Simulation summary

Cd8Ga7SbP8S8 (P1) by r2SCANh -> calculated SOC-corrected band gap 1.38 eV, mass per unit volume 4.54 g/cm^3, energy relative to the most stable decomposition products 93 meV per atom
orthorhombic Fe₆GaAl₅ (010) surface (Cmmm, No. 65) by r²SCAN -> surface energy 1.81 J/m2
hexagonal CsIr₂In₉ (P6/mmm, No. 191) by r2SCAN+rVV10 -> net magnetic moment μ 0.00 μB/atom
monoclinic strontium chromate by r²SCAN -> E_f -2.55 eV/atom [measured: formation enthalpy = -1435 kJ/mol (monoclinic)]
Zr3TiO8 (I-42m), Sr on Zr's site by the study of a defect (r2SCAN, along one configuration coordinate) -> FWHM of the defect emission band at 300 K 0.66 eV, HR factor of the defect 23.5
orthorhombic Ca₂Ga₂O₂Se₃ (Pnma, No. 62), ion: Mn2+ by a hybrid's calculation of manganese's light (HSE06 ΔSCF on r2SCAN+U's structure, scaled to measurement) -> Mn²⁺ emission energy 1.641 eV
zinc-blende GeSi (F-43m), (110) surface by band alignment in G0W0 (on r2SCAN's bands) -> G0W0 ionization potential of the most stable surface 5.63 eV, electron affinity χ at the G_0W_0 level 4.38 eV
anti-bixbyite zinc nitride by r2SCAN+rVV10 -> net magnetic moment μ 0.00 μB/atom